DFT results

According to PBEsol, GaF3 (gallium(III) fluoride) (No. 167) has a computed least direct gap of 5.03 eV. As measured, GaF3 (R-3c) has a band gap of 9.8 eV.

According to r2SCAN0, K3Ta2AsSe11 (No. 9) has a computed least direct gap of 2.98 eV.

At the PBE0 level, KH (Fm-3m) shows a computed least direct gap of 5.21 eV.

According to HSE06+D3, fluorite thorium(IV) oxide has a computed least direct gap of 6.25 eV. When ThO2 (Fm-3m) is measured, the band gap is 5.4 eV (fluorite (cubic), single crystal, spectroscopic ellipsometry).

At the G₀W₀@r2SCAN, plus r2SCAN's shift by spin-orbit coupling level, Tl4Ta2S11 (No. 2) (at the r2SCAN+rVV10 geometry) shows a computed least direct gap of 2.45 eV.

According to QSGW, rock-salt calcium monoselenide (No. 225) (at the r2SCAN+rVV10 geometry) has a computed least direct gap of 5.53 eV. Experimentally, CaSe (Fm-3m) has a smallest direct gap of 4.9 eV (at an unstated temperature).

At the DD-RSH-CAM with spin-orbit coupling level, caesium silver indium chloride double perovskite (No. 225) (at the r2SCAN+rVV10 geometry) shows a computed least direct gap of 4.20 eV.

At the HSE06 with spin-orbit coupling level, Ag2PdO2 (No. 71) (geometry optimized with r2SCAN) shows a computed least direct gap of 2.25 eV.

According to r²SCAN, wurtzite CdSe (P63mc) has a computed least direct gap of 1.10 eV. In the lab, it shows a band gap of 1.7 eV (bulk).

At the HSEsol level, rock-salt europium monotelluride shows a computed least direct gap of 1.60 eV.

According to HSE06+D3, vacancy-ordered double perovskite cesium hexabromotellurate(IV) has a computed least direct gap of 2.83 eV.

At the HSE06 level, Tl2Cu2SnS4 (Ibam) shows a computed least direct gap of 1.75 eV.